Calculated properties

Sr2MnWO6 (space group P2_1/c, #14), pH: 7, window: pH by a Pourbaix diagram (r2SCAN+U, with tabulated energies of ions and oxides) => driving force to decompose in water at pH 7 and 0.4 V 0.20 eV per atom, share of its atoms other than O and H that dissolve or leave as gas at pH 7 and 0.4 V 100 %, volume of the solids with oxygen that it turns into at pH 7 and 0.4 V, over its own 0.0
CoI2 (space group I-42d) by r2SCAN+U+rVV10 => magnetic moment 0.00 μB per atom
Cs2GaH3 (space group Cmcm, #63) by HSEsol => computed band gap 1.51 eV
RbAu (space group Pm-3m) by DFT-PBE => volume 36.9 Å³ per atom; vs observed: volume = 34.41 Å³/atom (293 K, diffraction)
MoCl4 (space group P-1) by r2SCAN+U+rVV10 => magnetic moment 0.00 μB per atom
SbTeBr (space group P3m1) by diffusion Monte Carlo on cohesion (with LDA's fixed nodes) => cohesive energy by diffusion Monte Carlo 2.45 eV per atom
GaIrSe2 (space group Pmc2_1, #26), no spin by r2SCAN+rVV10 => volume 19.6 Å³ per atom
ScV3O6 (space group R3, #146) by r2SCAN+rVV10 => volume 10.3 Å³ per atom